HSE gives CaIn2O4 [Fd-3m] a calculated bandgap energy of 3.56 eV. Experimentally, CaIn2O4 (Pnma) has a band gap of 3.2 eV (powder, approximate, RuO2-loaded photocatalyst).

r²SCAN predicts that Si: the Si(001) surface with 1 Cl and 2 F added, and 1 Si removed, structure 6180ec has an energy difference ΔE with respect to the starting configuration of -0.71 eV.

r²SCAN gives YAl2Si2 [P-3m1] an E_f of -0.41 eV atom⁻¹.

r²SCAN predicts that FeN [P63mc] has a net spin moment of 0.00 μB per atom.

r²SCAN gives BiCuW2O8 [C2/c] a net spin moment of 0.00 μB per atom.

r2SCAN+rVV10 gives AcPaO4(110) surface [Cmc21] a γ_surf of 1.17 J/m2.

r²SCAN gives ScNi3Ru3P4 [Pm] a density of 7.67 g cm⁻³, a signed distance to the hull of all other phases (positive above) of 8 meV atom⁻¹, an energy of cohesion of 5.37 eV atom⁻¹ and a density of states at the Fermi level of 0.44 per eV per atom.

HSE06+D3 predicts that LiIO3 [R-3] has a calculated bandgap energy of 4.65 eV. Experimentally, LiIO3 (P63) has a band gap of 4.43 eV (experimental indirect gap at room temperature).

r²SCAN predicts that Ca2P2Se6 [P21/c] has a density of 4.04 g cm⁻³, a signed distance to the hull of all other phases (positive above) of -83 meV atom⁻¹ and an energy of cohesion of 3.67 eV atom⁻¹.

r2SCAN+rVV10 gives Sc2Pd2Hg [P4mm] an average volume per atom of 18.6 Å^3/atom.

r²SCAN predicts that ScNi2Al [Fm-3m] has a density of 5.80 g cm⁻³, a signed distance to the hull of all other phases (positive above) of -12 meV atom⁻¹, an energy of cohesion of 4.85 eV atom⁻¹ and a density of states at the Fermi level of 0.54 per eV per atom.

GGA-PBE predicts that HO–Si(O)–Si(O)–SH dimers at +0.5% strain has an E_strain + E_steric of 1.69 eV per dimer and an ionisation energy I of 5.03 eV.

Our DFT code (PBEsol) gives WS2: monolayer WS2 with 1 Au, 1 P and 1 W added, and 2 S removed, structure eac6c5 an energy difference ΔE with respect to the starting configuration of -5.68 eV.

Our DFT code (LDA) predicts that ⅔ CH3 + ⅓ SiH3 on Si(111) at +3% strain (remark: counted from the hydrogen-terminated face) has a change in surface stress (Δf) of -0.0848 N/m.

VASP (PBE+U) predicts that the Ba center in GaN has an energy of the defect level above the VB edge of 1.216 eV, an energy barrier for hole capture of 0.321 eV, a log₁₀ of the hole capture constant c_p of -9.07 cm³/s and an emission energy of 1.60 eV.

GGA-PBE predicts that ordered Ba0.25Ca0.75Au [P2/c] has an average volume per atom of 27.9 Å^3/atom.